DFT results

rutile germanium(IV) oxide, sodium-for-germanium substitution, 1 in 16; HSE06; computed widest band gap in the vicinity of the Fermi level 2.148 eV; computed occupied-unoccupied gap 0.037 eV; total spin magnetic moment of the cell 3 Bohr magnetons; largest atomic spin magnetic moment 0.554 Bohr magnetons; vs measured: undoped GeO2 (rutile, P42/mnm): band gap = 4.68 eV (10 K, optical absorption)
LaPtSn in P31m, neutral La vacancy, 27-atom cell; PBEsol; density of states N(E) averaged over approximately E_F ± 0.4 eV 0.411 states/eV per atom
Na₂Li₂TaNb₃Te₈ in No. 8; PBEsol; enthalpy of formation -0.6 eV per atom
Hf2RuGe2 in P4/mbm, (100) surface, 6.4 Å film; r2SCAN; surface energy σ 2.1 J/m^2
ScAlGe in I4/mmm; LDA (remark: doubtful: it includes the strain energy of another functional's geometry); enthalpy of formation -0.7 eV per atom
PtTa2S2Se4, P substituting for Se (3-fold site) in a sheet, 8.33% P; AM05; density of states N(E) averaged over approximately E_F ± 0.4 eV 0.204 states/eV per atom
IrPt(001) in No. 141, 11.6 Å film; r2SCAN+SOC; density of states N(E) averaged over approximately E_F ± 0.2 eV 1.175 states/eV per atom
Pr₂Ni₂O₃N in No. 69; PBEsol; mass per unit volume 8.179 g/cm^3; mean distance to the closest neighbouring atom 2.044 Å; lattice constant a 6.401 Å; b 7.632 Å; unit-cell edge length c 7.666 Å; average distance from O to its 2 nearest neighbors 1.930 Å
Nb2IrSi2 in P4/mbm, (100) surface, 12.2 Å film; HSE06; VBM depth below vacuum 4.4 eV
germanium disulphide in No. 43; HSE06; computed band-gap energy 3.5 eV; vs measured: GeS2 (amorphous): optical gap = 3.07 eV (298 K, Tauc gap)
MgTiN2 in R-3m, (10-10) surface, 6.1 Å film; PET-OMat-S (machine-learned potential); surface energy σ 3.3 J/m^2
Zr₄Ni₇Ge₆ in No. 229, neutral vacant zirconium site, 34-atom cell; PBEsol; density of states N(E) averaged over approximately E_F ± 0.4 eV 0.700 states/eV per atom
2H-indium monoarsenide, silver-for-indium substitution, 1 in 18; PET-OMat-S (machine-learned potential); ΔE_sub 1.6 eV
CaNiSi₂ in No. 194; PBEsol; bulk modulus B 89 GPa
CaLa₂Zn(010) in No. 71, 10.8 Å film; LDA (remark: doubtful: it includes the strain energy of another functional's geometry); surface energy σ 0.8 J/m^2
Sn₂S₃Te in No. 1, neutral vacant tellurium site (site 2 of 2), 24-atom cell, from the pure elements; rVV10; defect formation energy 0.2 eV
MnCo3Al4 in P4/mmm, (110) surface, 4.0 Å film; PBEsol+SOC; density of states N(E) averaged over approximately E_F ± 0.2 eV 1.207 states/eV per atom; largest atomic spin magnetic moment 2.909 Bohr magnetons; largest magnitude of the atomic orbital moment μ_L 0.069 Bohr magnetons
hafnium triselenide in No. 11, gold-for-hafnium substitution, 1 in 8; optB88-vdW (remark: doubtful: it includes the strain energy of another functional's geometry); ΔE_sub 5.5 eV
CeO in Fm-3m, (001) surface, 12.3 Å film; LDA; WF 1.4 eV
InAlSe₂(100) in No. 140, 12.2 Å film; LDA (remark: doubtful); density of states N(E) averaged over approximately E_F ± 0.2 eV 0.155 states/eV per atom
TiSnS₂Se₂ in No. 8; r2SCAN; lattice constant a 12.88 Å; b 7.140 Å; unit-cell edge length c 7.535 Å
RuRh₂Pt₆ in No. 12, neutral ruthenium on the rhodium site, 36-atom cell; PBEsol; density of states N(E) averaged over approximately E_F ± 0.4 eV 1.425 states/eV per atom
SrCaInN(001) in No. 63, 9.9 Å film; PBEsol; WF 3.2 eV
RbNaO in P4/nmm, (100) surface, 4.0 Å film; PBEsol; VBM depth below vacuum 2.0 eV